Computed values

formula	space group	expt.	method	remark	result
FeCo$_{2}$Pd$_{2}$	No. 12	-	EAM (force field)	-	Voigt–Reuss–Hill shear modulus 50.05 GPa; VRH-averaged elastic modulus E 137.4 GPa; Poisson's ratio (Voigt–Reuss–Hill average) 0.372; polycrystalline longitudinal sound velocity 4.961 km s⁻¹; isotropic aggregate V$_{S}$ 2.237 km s⁻¹; Θ$_{D}$ (elastic) 320.8 K
LiGaTe$_{2}$	No. 160	-	PET-OMat-S (machine-learned potential)	-	Voigt–Reuss–Hill shear modulus 9.50 GPa; VRH-averaged elastic modulus E 25.09 GPa; elastic constant C$_{11}$ 44.80 GPa; elastic constant C$_{12}$ 22.85 GPa; elastic constant C$_{13}$ 10.91 GPa; elastic constant C$_{33}$ 35.18 GPa
Mn$_{4}$Fe$_{8}$Co$_{3}$Ni	No. 107	-	MEAM (force field)	doubtful: it relaxed to a cell whose proportions differ from the given one's by over 8%	Voigt–Reuss–Hill shear modulus 59.26 GPa; VRH-averaged elastic modulus E 159.6 GPa; frequency of the highest optical mode at Γ in the computed cell 275.2 cm-1; mixing enthalpy with respect to P4mm MnFe$_{2}$Co and P4mm MnFe$_{2}$Ni 3.336 meV per atom; Poisson's ratio (Voigt–Reuss–Hill average) 0.346
Ge$_{3}$C	No. 156	-	PET-OMat-S (machine-learned potential)	-	Voigt–Reuss–Hill shear modulus 47.84 GPa; VRH-averaged elastic modulus E 119.8 GPa; elastic constant C$_{11}$ 131.1 GPa; elastic constant C$_{12}$ 46.60 GPa; elastic constant C$_{13}$ 46.81 GPa; elastic constant C$_{33}$ 193.9 GPa
Y4PS3	Pm-3m	-	SevenNet-0 (machine-learned potential)	-	Voigt–Reuss–Hill shear modulus 35.40 GPa; VRH-averaged elastic modulus E 93.96 GPa; frequency of the highest optical mode at Γ in the computed cell 276.0 cm-1; mixing enthalpy with respect to Fm-3m YS and Fm-3m YP -59.51 meV per atom
diamond cubic Si	Fd-3m	shear modulus 64.1 GPa, Young's modulus 162 GPa, C11 166 GPa (diamond, ultrasonic wave propagation), C12 64.98 GPa, C44 79.6 GPa (cubic, single crystal, 298 K), Poisson's ratio 0.223	PBE	-	Voigt–Reuss–Hill shear modulus 62.71 GPa; VRH-averaged elastic modulus E 152.3 GPa; elastic constant C$_{11}$ 153.3 GPa; elastic constant C$_{12}$ 56.84 GPa; elastic constant C$_{44}$ 74.77 GPa; Poisson's ratio (Voigt–Reuss–Hill average) 0.215
ScIn3Si4O14	C2	-	SevenNet-l3i5 (machine-learned potential)	-	Voigt–Reuss–Hill shear modulus 62.07 GPa; VRH-averaged elastic modulus E 163.9 GPa; frequency of the highest optical mode at Γ in the computed cell 1111 cm-1; mixing enthalpy with respect to C2/m In$_{2}$Si$_{2}$O$_{7}$ and C2/m Sc$_{2}$Si$_{2}$O$_{7}$ 3.053 meV per atom
Zn$_{2}$SeTe	No. 156	-	PET-MAD-S 1.6+D3(BJ) (machine-learned potential)	-	Voigt–Reuss–Hill shear modulus 26.09 GPa; VRH-averaged elastic modulus E 67.68 GPa; elastic constant C$_{11}$ 91.38 GPa; elastic constant C$_{12}$ 39.36 GPa; elastic constant C$_{13}$ 32.01 GPa; elastic constant C$_{33}$ 111.0 GPa